Compound  Space group  Case  Method  Result  observed
Sn5W8O22  P63/m  -  r2SCAN+U  volume per atom 13.8 Å³/atom  -
Rh2Ge3  R-3c  -  r²SCAN  calculated density 7.94 g/cm3; decomposition energy (negative if stable) 162 meV/atom; cohesive energy 4.79 eV/atom; electronic DOS g(EF) 0.63 per eV per atom  -
Zn₂CrN₃  Cmc2₁  (100) slab  r²SCAN  electron work function 4.55 eV  -
YPd₂O₄  I4₁/a  -  r²SCAN  bulk modulus 175 GPa  -
MgMnTe₂  P4̄m2  (112) slab  r2SCAN+rVV10  ionization energy 5.85 eV  -
VH2  I4/mmm  -  r²SCAN  volume per atom 6.6 Å³/atom  VH2 (Fm-3m): volume = 6.49 Å³/atom (diffraction)
Na₄ZnO₃  Cc  spin-paired calculation  r2SCAN+U  computed minimum direct band gap 1.77 eV  -
Ta₆Fe₁₆Ge₇  Fm3̄m  -  r²SCAN  maximum local magnetic moment 2.51 Bohr magnetons; saturation magnetic polarisation Js 0.00 T; magnitude of the spin polarisation of the Fermi-level density of states 0.00 %; energetic preference for ferromagnetism over the lowest-lying alternative ordering -41 meV per magnetic atom  -
Ca3Mn2O7  I4/mmm  -  r²SCAN  bulk modulus 173 GPa  -
CaNi2Zn3  P6/mmm  (20-21) surface, no spin  r²SCAN  surface energy σ 1.38 J/m²  -
Ta₃GaSi  Pmc2₁  -  r²SCAN  net magnetic moment μ 0.00 μB/atom  -
CdGaAlTe₄  I4̄  -  r²SCAN  volume per atom 32.9 Å³/atom  -
Sn5Se6  C2/m  -  r2SCAN+rVV10  ΔHf -0.43 eV/atom  -
Ru3PdGa4  P4/mmm  (110) surface  r²SCAN  electron work function 4.79 eV  -
La₆FeTl₂  C2/m  (001) slab, spin-paired calculation  r²SCAN  electron work function 2.82 eV  -
BaTi(PO4)2  C2/m  -  HSE06  computed band gap 4.45 eV  BaTi(PO4)2 (phase not stated): band gap = 3.8 eV (298 K)
TaMn₂Pt₉  P4/mmm  -  r²SCAN  maximum local magnetic moment 4.07 Bohr magnetons; saturation magnetic polarisation Js 0.59 T; magnitude of the spin polarisation of the Fermi-level density of states 0.00 %; energetic preference for ferromagnetism over the lowest-lying alternative ordering 8.8 meV per magnetic atom  -
Li2PbGeS4  I-42m  -  HSE06  computed minimum direct band gap 3.09 eV; computed Eg (with SOC) 2.14 eV  band gap = 2.41 eV (tetragonal)
BiInTe  Pnma  (001) surface  r2SCAN+rVV10  surface energy σ 0.40 J/m²  -
Ti₂Ge₃  Cmce  (111) slab  r²SCAN  electron work function 4.49 eV  -
Y2MnFeO6  P21/c  -  r2SCAN+U, by a search for non-collinear orders  total magnetic moment allowing for noncollinear order 0.00 μB per formula unit  -
FeRh₃  P6̄m2  -  r²SCAN  volume per atom 13.5 Å³/atom  -
Co2Sn13  P-1  -  r²SCAN  calculated density 7.11 g/cm3; decomposition energy (negative if stable) 126 meV/atom; cohesive energy 3.33 eV/atom; electronic DOS g(EF) 0.35 per eV per atom  -
diaspore (AlO(OH))  Pnma  -  r2SCAN+rVV10  shear modulus 124 GPa; modulus of elasticity in tension 296 GPa  shear modulus = 117.2 GPa (by Brillouin spectroscopy, on a single crystal)
L21 Co₂MnSi  -  (331) slab  r²SCAN  surface energy σ 2.65 J/m²  -
CdGaSbTe  Pmn2₁  light: lamp, lifetime: 1, gap: HSE06, bands: semilocal  HSE06, with r2SCAN's spin-orbit correction  computed absorber band gap in the cell 0.74 eV  -
MoAlGe  P3₂12  -  r²SCAN  ΔHf -0.27 eV/atom  -
KLiZrS₃  Cmcm  -  derived from DFT (r2SCAN)  band gap of the r2SCAN starting point for G0W0 1.67 eV  -
Y₃Ru  Pnma  -  r2SCAN+DMFT at 600 K with a fixed double counting, paramagnetic  DMFT spectral gap in the paramagnetic state 0.0 eV; effective mass enhancement from dynamical mean-field theory 1.01; instantaneous local moment (DFT+DMFT) 1.427 Bohr magnetons  -
Na₄Mn₂O₅  Fddd  -  r²SCAN  volume per atom 11.8 Å³/atom  volume = 12.05 Å³/atom (diffraction)
SrCa2P2  P-3m1  -  r²SCAN  volume per atom 28.6 Å³/atom  -
MgHg₂CdTe₄  I4̄2m  -  HSE06 with spin-orbit coupling  Eg,dir − Eg (HSE06+SOC) 0.00 eV; SOC-induced band gap narrowing (HSE06) 0.29 eV  -